{"formula": "manganese palladium platinum oxide (MnPdPtO₆)", "sg": "P312", "xc": "r²SCAN+rVV10", "lattice constant a [Å]": 5.224, "lattice constant c [Å]": 4.212, "density [g/cm³]": 7.546, "mean distance to the nearest neighbour [Å]": 1.947}
{"formula": "Ti₅MoFe₆ intermetallic", "sg": "Immm", "case": "+1.2% uniaxial strain along [100]", "xc": "PBEsol", "lattice constant a [Å]": 4.183, "lattice constant b [Å]": 5.822, "lattice constant c [Å]": 12.33, "density [g/cm³]": 7.416, "mean distance to the nearest neighbour [Å]": 2.513, "shortest distance from Fe to its first shell of neighbours [Å]": 2.511}
{"formula": "lead tin sulfide (Pb₃SnS₄)", "sg": "Pmm2", "case": "-1.2% uniaxial strain along [010]", "xc": "rev-vdW-DF2", "lattice constant a [Å]": 4.135, "lattice constant b [Å]": 8.427, "lattice constant c [Å]": 5.966, "density [g/cm³]": 6.938, "mean distance to the nearest neighbour [Å]": 2.880, "shortest distance from Sn to its first shell of neighbours [Å]": 2.731}
{"formula": "Ba₂In₇Sn intermetallic", "sg": "P4̄m2", "case": "-0.5% uniaxial strain along [110]", "xc": "r²SCAN", "lattice constant a [Å]": 5.069, "lattice constant c [Å]": 11.89, "density [g/cm³]": 6.503, "mean distance to the nearest neighbour [Å]": 3.091, "shortest distance from Sn to its first shell of neighbours [Å]": 2.978, "longest distance from Sn to its first shell of neighbours [Å]": 2.978}
{"formula": "Ga₂AlN₂Sb", "sg": "P6₃mc", "xc": "r²SCAN+D3(BJ)", "lattice constant a [Å]": 3.144, "lattice constant c [Å]": 22.61, "density [g/cm³]": 5.425, "mean distance to the nearest neighbour [Å]": 2.044, "shortest distance from Ga to its first shell of neighbours [Å]": 1.933, "longest distance from Ga to its first shell of neighbours [Å]": 1.946}
{"formula": "sodium lanthanum indium iodide (NaLaIn₂I₆)", "sg": "R3", "xc": "HSE06", "lattice constant a [Å]": 8.551, "lattice constant c [Å]": 21.99, "density [g/cm³]": 4.125, "mean distance to the nearest neighbour [Å]": 3.236, "shortest distance from Na to its first shell of neighbours [Å]": 3.227, "longest distance from Na to its first shell of neighbours [Å]": 3.326}
{"formula": "MoPtGa intermetallic", "sg": "Cmmm", "case": "+1% uniaxial strain along [100]", "xc": "r²SCAN", "lattice constant a [Å]": 3.915, "lattice constant b [Å]": 11.76, "lattice constant c [Å]": 3.978, "density [g/cm³]": 13.08, "mean distance to the nearest neighbour [Å]": 2.609, "shortest distance from Mo to its first shell of neighbours [Å]": 2.522}
{"formula": "iron nickel arsenide (FeNi₅As)", "sg": "P4/mmm", "case": "at 2.5 GPa", "xc": "PBEsol", "lattice constant a [Å]": 3.555, "lattice constant c [Å]": 6.387, "density [g/cm³]": 8.725, "mean distance to the nearest neighbour [Å]": 2.362, "shortest distance from Fe to its first shell of neighbours [Å]": 2.458, "longest distance from Fe to its first shell of neighbours [Å]": 2.514}
{"formula": "RhSn", "sg": "Pnma", "case": "-2.4% biaxial strain in the (100) plane", "xc": "r²SCAN", "lattice constant a [Å]": 5.979, "lattice constant b [Å]": 3.812, "lattice constant c [Å]": 6.448, "density [g/cm³]": 10.02, "mean distance to the nearest neighbour [Å]": 2.642, "shortest distance from Rh to its first shell of neighbours [Å]": 2.642}
{"formula": "4H-Ag", "sg": "P6₃/mmc", "case": "-3% uniaxial strain along [0001]", "xc": "r²SCAN", "lattice constant a [Å]": 2.924, "density [g/cm³]": 10.42, "mean transverse strain [%]": 1.151, "expt.": "unstrained Ag (P63/mmc): a = 2.886, c = 10 Å (diffraction); unstrained Ag (cubic close-packed, Fm-3m): density = 10.5 g/cm³"}
{"formula": "Rh₇Sn₃ intermetallic", "sg": "C2/m", "case": "-3% uniaxial strain along [010]", "xc": "r²SCAN", "lattice constant a [Å]": 14.44, "lattice constant b [Å]": 3.925, "lattice constant c [Å]": 5.634, "density [g/cm³]": 11.61, "mean distance to the nearest neighbour [Å]": 2.702, "shortest distance from Sn to its first shell of neighbours [Å]": 2.657}
{"formula": "hafnium niobium antimonide (Hf₂NbSb)", "sg": "P4/mmm", "xc": "r²SCAN", "lattice constant a [Å]": 3.632, "lattice constant c [Å]": 6.234, "density [g/cm³]": 11.54, "mean distance to the nearest neighbour [Å]": 2.995}
{"formula": "BaMgIn3", "sg": "I-4m2", "case": "at 2 GPa", "xc": "r²SCAN", "lattice constant a [Å]": 4.759, "lattice constant c [Å]": 12.44, "density [g/cm³]": 5.968, "mean distance to the nearest neighbour [Å]": 3.030, "shortest distance from In to its first shell of neighbours [Å]": 2.829, "longest distance from In to its first shell of neighbours [Å]": 2.921}
{"formula": "iron boride (Fe₂B)", "sg": "I4/mcm", "case": "at 1.5 GPa", "xc": "PBEsol", "lattice constant a [Å]": 4.979, "lattice constant c [Å]": 4.148, "density [g/cm³]": 7.914, "mean distance to the nearest neighbour [Å]": 2.110, "shortest distance from B to its first shell of neighbours [Å]": 2.074, "longest distance from B to its first shell of neighbours [Å]": 2.129, "expt.": "Fe2B (I4/mcm) at ambient pressure: density = 7.3 g/cm³ (298 K); Fe2B (tetragonal, I4/mcm) at ambient pressure: a = 5.109 Å"}
{"formula": "zirconium telluride (ZrTe₅)", "sg": "Cmcm", "case": "-0.75% uniaxial strain along [001]", "xc": "r²SCAN+D3(BJ)", "lattice constant a [Å]": 4.023, "lattice constant b [Å]": 14.76, "lattice constant c [Å]": 13.57, "density [g/cm³]": 6.009, "mean distance to the nearest neighbour [Å]": 2.886, "shortest distance from Zr to its first shell of neighbours [Å]": 2.963, "expt.": "ZrTe5 (Cmcm): a = 3.987, b = 14.53, c = 13.724 Å (on the paper's own axes); unstrained ZrTe5 (Cmcm): density = 6.102 g/cm³ (X-ray lattice constants)"}
{"formula": "LaCe₂In₂ intermetallic", "sg": "Imm2", "case": "-0.8% uniaxial strain along [100]", "xc": "PBEsol", "lattice constant a [Å]": 4.631, "lattice constant b [Å]": 7.372, "lattice constant c [Å]": 8.363, "density [g/cm³]": 7.547, "mean distance to the nearest neighbour [Å]": 2.943, "shortest distance from La to its first shell of neighbours [Å]": 3.201}